Q: What does DFT-PBEsol give for Cu2SiS3 [Imm2] (-2.25% biaxial strain in the (010) plane)?
A: The energy relative to the unstrained structure is 9.223 meV per atom and the mean in-plane stress σ∥ (positive = tensile) is -3.913 GPa.

Q: What does DFT (LDA) give for Sc3CoIn2 [P4/mmm] (-1.2% (110) biaxial strain) (remark: doubtful)?
A: The electronic density of states near the Fermi level (within about 0.2 eV) is 0.717 states/eV per atom.

Q: What does DFT-r2SCAN give for BaCuGa [P4/nmm] (remark: doubtful: it relaxed to a cell whose proportions differ from the given one's by over 8%)?
A: The wavenumber of the lowest-lying optical phonon at the Brillouin zone centre (negative if imaginary) is -29.42 cm⁻¹.

Task: estimate the DFT-PBEsol result for SrFeCoSi2 [I-4m2] (+0.75% (001) biaxial strain).
Answer: wavenumber of the lowest-lying optical phonon at the Brillouin zone centre (negative if imaginary) 157.0 cm⁻¹

Task: estimate the DFT-PBEsol result for Ga2AlNP2 [I-4m2] (uniaxially strained by +3% along [001]).
Answer: calculated band-gap energy 0.37 eV

Task: estimate the DFT-HSE06 result for Hf5Sc3In [Fmm2].
Answer: cell volume per atom 23.0 Å³ per atom

Q: What does BLYP give for LiTiRhPb [F-43m]?
A: The G_Hill is 29.58 GPa, the aggregate Young's modulus Y (VRH) is 80.74 GPa, the c11 is 125.4 GPa, the c12 is 86.68 GPa and the c44 is 39.32 GPa.

Task: estimate the DFT-r2SCAN result for Fr2AuCl5 [P4/mmm] (remark: doubtful: it relaxed to a cell whose proportions differ from the given one's by over 8%).
Answer: G_Hill 4.42 GPa, aggregate Young's modulus Y (VRH) 11.67 GPa, c11 26.07 GPa, c12 2.13 GPa and c13 4.37 GPa

Task: estimate the HSE03 result for zinc-blende SiGe (shear strain of +1.5% between the [001] and [110] directions).
Answer: calculated minimum vertical band gap 2.314 eV

Q: What does DFT (LDA) give for InGeSb [R-3m]?
A: The E_form is 0.07 eV/atom.

Task: estimate the DFT-PBEsol result for RuCo2Ni2 [R-3m].
Answer: c13 136.4 GPa, c33 454.3 GPa, c44 108.4 GPa, maximum site-projected spin moment 1.697 Bohr magnetons, Voigt-Reuss-Hill Poisson ratio ν_VRH 0.292 and vL (polycrystal) 6.428 km s⁻¹

Q: What does HISS+SOC give for Ca2ZnAsSb [Cmc21]?
A: The calculated band-gap energy is 1.24 eV.

Q: What does SOGGA11 give for ZrNiCuAl [F-43m]?
A: The E_form is -0.50 eV/atom.

Q: What does DFT (LDA) give for Ba3S2Se [P-3m1]?
A: The cell volume per atom is 32.1 Å³ per atom.

Experimentally, CdCN2 (R-3m) has a volume of 13.10 Å³/atom (diffraction).
Task: estimate the DFT (LDA) result for CdCN2 [I-4m2].
Answer: cell volume per atom 15.6 Å³ per atom

Q: What does DFT-PBEsol give for WPd3 [I4/mmm] (uniaxially strained by +2% along [110]) (remark: without LO-TO splitting)?
A: The highest-frequency Γ mode without LO–TO splitting is 233 cm⁻¹.